{"formula": "ZrBi2", "sg": "Pnnm", "xc": "r2SCAN", "shear modulus [GPa]": 42, "Young's modulus [GPa]": 106}
{"formula": "HgTlY2", "sg": "Fm-3m, #225", "xc": "r2SCAN", "shear modulus [GPa]": 26, "Young's modulus [GPa]": 69}
{"formula": "NdTaO4", "sg": "P2/c", "xc": "r2SCAN", "shear modulus [GPa]": 72, "Young's modulus [GPa]": 187}
{"formula": "FePd6Sc", "sg": "P4/mmm, #123", "xc": "r2SCAN", "shear modulus [GPa]": 65, "Young's modulus [GPa]": 173}
{"formula": "Mn2Co4GaGe", "sg": "R-3m", "xc": "r2SCAN", "shear modulus [GPa]": 108, "Young's modulus [GPa]": 275}
{"formula": "Ge3PtSc4", "sg": "Pmm2, #25", "xc": "r2SCAN", "shear modulus [GPa]": 50, "Young's modulus [GPa]": 129}
{"formula": "Cu2MgIn2S5", "sg": "Cm", "xc": "r2SCAN+rVV10", "shear modulus [GPa]": 24, "Young's modulus [GPa]": 66}
{"formula": "As3Ca2Pd4", "sg": "I-4m2, #119", "xc": "r2SCAN", "shear modulus [GPa]": 25, "Young's modulus [GPa]": 69}
{"formula": "N4Sc4Ti", "sg": "I4/m, #87", "xc": "r2SCAN", "shear modulus [GPa]": 124, "Young's modulus [GPa]": 301}
{"formula": "Ga7Y2", "sg": "P-3m1, #164", "xc": "r2SCAN", "shear modulus [GPa]": 32, "Young's modulus [GPa]": 85}
{"formula": "B2 CoZr", "sg": "Pm-3m, #221", "xc": "r2SCAN", "shear modulus [GPa]": 67, "Young's modulus [GPa]": 173, "measured": "shear modulus 49.2 GPa (polycrystal, 296 K, ultrasonic), Young's modulus 132 GPa (polycrystal, 296 K, ultrasonic)"}
{"formula": "Ca3ZnNi4(SO4)8", "sg": "C2/m", "xc": "r2SCAN+U", "shear modulus [GPa]": 40, "Young's modulus [GPa]": 102}